Calculated properties

At the r2SCAN+D3(BJ) level, Cs2Na3LiAsP (Pm) shows a V/N of 30 Å^3/atom.
At the optB88-vdW level, LaGa₂Ge₂ (lanthanum gallium germanide) (P3̄m1) shows a V/N of 23 Å^3/atom.
At the HSE06 level, C1 Ge1 Sn4 (Cm) shows a V/N of 25 Å^3/atom.
At the r2SCAN+D3(BJ)-ATM level, LiIrS₂ (lithium iridium sulfide) (P3̄m1) shows a V/N of 16 Å^3/atom.
As measured, unstrained BN (F-43m) has a volume of 5.91 Å³/atom (diffraction). According to AM05, zincblende BN (+3.6% uniaxial strain along [001]) has a V/N of 6 Å^3/atom.
At the CHGNet 0.3.0 (machine-learned potential) level, Cs1 F1 H2 Sr1 (P4/mmm) (+3% biaxial strain in the (001) plane) shows a V/N of 24 Å^3/atom.
At the SevenNet-l3i5 (machine-learned potential) level, Sr3AlO (Pm-3m) shows a V/N of 28 Å^3/atom.
According to r2SCAN+rVV10, W2TiSi2C5 (R3m) (+3% uniaxial strain along [0001]) has a V/N of 12 Å^3/atom.
According to N12, Sc2TiIn3 (P4/mmm) (remark: doubtful) has a V/N of 21 Å^3/atom.
At the PET-OMAD-S (machine-learned potential) level, CaTlN (calcium thallium nitride) (P4/nmm) shows a V/N of 19 Å^3/atom.
According to r2SCANh, N2 O1 Zr2 (C2/m) has a V/N of 15 Å^3/atom.
At the PBEsol level, K₂SnSe₃ (potassium tin selenide) (P1̄) shows a V/N of 33 Å^3/atom.
According to PBEsol+D3(BJ), LaCu2Al (R-3m) has a V/N of 18 Å^3/atom.
Experiment gives BeO (P42/mnm) at ambient pressure a volume of 6.97 Å³/atom (diffraction). At the Tersoff (force field) level, BeO (beryllium oxide) (P4₂/mnm) (at 10 GPa) shows a V/N of 8 Å^3/atom.
At the HSE06 level, HfMoGe (hafnium molybdenum germanide) (Pnma) (-1% biaxial strain in the (010) plane) shows a V/N of 17 Å^3/atom.
According to PBEsol, Be₂ZnCd₃Te₆ (beryllium zinc cadmium telluride) (P1) has a V/N of 28 Å^3/atom.